First-principles data

Calculations on monoclinic S3 Sb2 (P21/m, #11) with r2SCAN+rVV10 (remark: without LO-TO splitting) yield a top zone-centre optical mode of 334 cm-1. With DFT-r2SCAN, we obtain for La12Sn4C3 (Im-3m) a volume of 29.6 Å³/atom. With r2SCAN+rVV10, we obtain for cubic Ag1 Au3 Rb4 (Im-3m, #229) a theoretical density of 6.48 g/cm^3, a ΔE vs. competing phases of 74 meV atom⁻¹, an E_coh per atom of 2.37 eV atom⁻¹ and a density of states at the Fermi level of 0.02 per eV per atom. Calculations on monoclinic Bi7 Na8 Pd1 Sb2 (Pm, #6) with DFT-r2SCAN yield a volume of 27.3 Å³/atom. Calculations on tetragonal B2 Os2 Ra1 (I4/mmm, #139) with r2SCAN+rVV10 yield a volume of 18.9 Å³/atom. Calculations on cubic Cd4 La6 Pd13 (Im-3m, #229) with r2SCAN, quasi-harmonic to first order yield a direction-averaged linear expansion coefficient α_L(300 K) computed with the r2SCAN functional of 13.4 10⁻⁶/K, a r²SCAN mean coefficient of linear thermal expansion (CLTE) between 300 and 1000 K of 13.7 10⁻⁶/K, an average Grüneisen parameter at 300 K (r2SCAN) of 2.00 and a thermal pressure coefficient αK_T at 300 K calculated with r²SCAN of 3.86 MPa/K. With DFT-PBEsol, we obtain for monoclinic Au1 C58 Cs7 (P2/m, #10) a net spin moment of 0.00 Bohr magnetons per atom. With DFT-r2SCAN, we obtain for rhombohedral As2 Cd4 K1 Pt1 (R-3m, #166) an E_f of -0.37 eV atom⁻¹. With r2SCAN+rVV10, we obtain for triclinic H4 Na4 O3 (P1, #1) a volume of 10.3 Å³/atom. Calculations on tetragonal InTe (I4/mcm) with DFT-HSE06 yield a calculated energy gap of 0.14 eV. When it is measured, the band gap is 0.22 eV (polycrystal, optical absorption). Calculations on WO2I2 (C2/c) with DFT-r2SCAN yield a volume of 25.4 Å³/atom. Calculations on rhombohedral P1 Sb1 Th2 (R-3m, #166) with phonons alone in r2SCAN, at 300 K yield an electron mean free path λ at 300 K (r2SCAN) of 10.1 nm.